Simulation summary

We ran r²SCAN on LiAlS2 [Pna21] and found that its magnetization M is 0.00 μB/atom.

We ran r²SCAN+D4 on tetragonal yttrium oxychloride and found that its ΔE_f is -3.49 eV atom⁻¹. Experiment gives it a formation enthalpy of -1005 kJ/mol (powder, 298 K, solution calorimetry in 4 N HCl).

We ran r²SCAN on the (112) facet of HfMoGe [Pnma] and found that its work function Φ is 4.25 eV.

When the (10-10) facet of Ba3BiN [P6_3/mmc] is calculated with r²SCAN+rVV10, the ionisation energy is 3.31 eV.

We ran r²SCAN on type-B CoSi2 on silicon doped at 3 × 10²⁰ cm⁻³ with germanium occupying 3/3 of the sites in plane 1 and found that its energy barrier for electrons is 0.249 eV, its energy depth of E_F within the slab's own electronic bands is 0.00 eV and its log₁₀ of the contact resistivity for p-type doping is -8.51 Ω cm².

When CaGdPd6 [Pmma] is calculated with r²SCAN (remark: the magnetic order is undecided), the magnetization M is 0.89 μB/atom.

When CsAc2Te3 [P-3m1] is calculated with r²SCAN, the computed electronic band gap is 0.00 eV.

When half-Heusler YPdBi [F-43m] is calculated with HSE06, the computed E_g^dir is 0.42 eV. As measured, YPdBi (F-43m) has a band gap of 0.1 eV (4.6 K, scanning tunnelling spectroscopy).